compound, space group, case, theory, result, experiment
B20 manganese silicide, -, -1.5% (001) biaxial strain, DFT-PBEsol, density of states N(E) averaged over approximately E_F ± 0.2 eV 0.725 states/eV per atom; degree of spin polarisation around E_F -27.11 %; maximum local spin moment 0.838 Bohr magnetons; E(ε) − E(0) 7.577 meV per atom; avg. in-plane stress (+ = tension) -7.394 GPa, "unstrained MnSi (cubic B20, P213): ordered moment 0.4 μB (for Mn, 0 K)"
monoclinic hafnium iron tin germanide HfFe₅Sn₂Ge₂, Cm, +1% (100) biaxial strain, DFT-PBE, density of states N(E) averaged over approximately E_F ± 0.2 eV 0.694 states/eV per atom; degree of spin polarisation around E_F -27.92 %; maximum local spin moment 2.474 Bohr magnetons; E(ε) − E(0) 2.283 meV per atom; avg. in-plane stress (+ = tension) 2.130 GPa, -
rhombohedral PbSiBi₂, R3m, -, DFT-PBE, density of states N(E) averaged over approximately E_F ± 0.2 eV 0.413 states/eV per atom; avg. Fermi velocity v_F 5.882 10⁵ m/s, -
AgSbSe2, P4/mmm, "+1.5% uniaxial strain along [110], other dimensions held", DFT (r2SCAN), density of states N(E) averaged over approximately E_F ± 0.2 eV 0.273 states/eV per atom; avg. Fermi velocity v_F 4.017 10⁵ m/s; E(ε) − E(0) 1.821 meV per atom; axial stress under uniaxial loading (tensile positive) 1.629 GPa, -